First-principles data

Calculations on Ba2Ni5Ge4 (C2/m) with DFT (r2SCAN) yield a volume of 19.1 Å³ per atom. Experimentally, unstrained PtCuAsS2 (Cmc21) has a volume of 17.45 Å³/atom (diffraction). With PET-MAD-S 1.6 (machine-learned potential), we obtain for PtCuAsS2 (Cmc21) (+2.4% uniaxial strain along [010]) a volume of 17.8 Å³ per atom. Experiment gives WC (P-6m2) a volume of 10.38 Å³/atom (300 K, diffraction). With DFT-PBEsol, we obtain for hexagonal WC a volume of 10.3 Å³ per atom. Calculations on Ba4Cr3SnO12 (C2/m, monoclinic) with PBE+U yield a volume of 13.0 Å³ per atom. Calculations on CdMgZn2Te4 (Pmm2, orthorhombic) with DFT-PBE yield a volume of 32.4 Å³ per atom. Calculations on ordered Na0.25Li1.75O (Cm, monoclinic) with SevenNet-l3i5+D3(BJ) (machine-learned potential) yield a volume of 8.6 Å³ per atom. With DFT (r2SCAN), we obtain for Sc2YAlO6 (R3, rhombohedral) a volume of 11.3 Å³ per atom. With SevenNet-0 (machine-learned potential), we obtain for Sc4ZnPb (P-6m2, hexagonal) a volume of 22.6 Å³ per atom. With DFT-PBEsol, we obtain for TiIr3O8 (Cmmm, orthorhombic) (+1% uniaxial strain along [001]) a volume of 10.6 Å³ per atom. Experiment gives CdSe (P63mc) a volume of 28.05 Å³/atom (diffraction). With optB86b-vdW, we obtain for zinc-blende CdSe a volume of 29.1 Å³ per atom. Experimentally, Pd (Fm-3m) has a volume of 14.71 Å³/atom (diffraction). With DFT-PBE, we obtain for Pd (Fm-3m) a volume of 15.3 Å³ per atom. With DFT-PBEsol, we obtain for Ca2SnTiO6 (P4/mmm, tetragonal) a volume of 12.2 Å³ per atom. Calculations on Al7As4Sb3 (R3m, rhombohedral) (+0.5% biaxial strain in the (0001) plane) with PET-OMAD-S (machine-learned potential) yield a volume of 25.6 Å³ per atom. Calculations on MgCdZn2O4 (P4mm, tetragonal) with DFT-PBEsol yield a volume of 13.4 Å³ per atom. With DFT-PBE, we obtain for NaHZr2O5 (Cm, monoclinic) a volume of 13.2 Å³ per atom. Calculations on NbReS4 (P-6m2, hexagonal) (at 1.5 GPa) with rev-vdW-DF2 yield a volume of 17.8 Å³ per atom.